- CaBi3Ge3As5O24 (P3): r2SCAN cell volume per atom 11.8 Å3/atom
- PrNi5P2 (Immm): r2SCAN (remark: 4f levels left out) theoretical VBM–CBM gap 0.00 eV
- TlCu₂SbS₄ (C222₁, orthorhombic): HSE06 magnetization M 0.00 μB per atom
- PbF2 (Fm-3m): r2SCAN+rVV10 compression modulus 81 GPa; vs measured: bulk modulus 63 GPa (at 296 K, from adiabatic elastic data)
- AlVO4 (C2/m): r2SCAN+U, of the electrons alone, at long wavelengths birefringence δ 0.293, refractive index n 2.170
- PbSnGe2Te4 (Cm): HSE06 theoretical smallest direct band-gap energy E_g,dir 0.84 eV
- CsAgSe (P4/nmm, tetragonal): HSE06 theoretical smallest direct band-gap energy E_g,dir 1.75 eV
- L12 ZrIr₃: r2SCAN formation energy per atom -0.80 eV per atom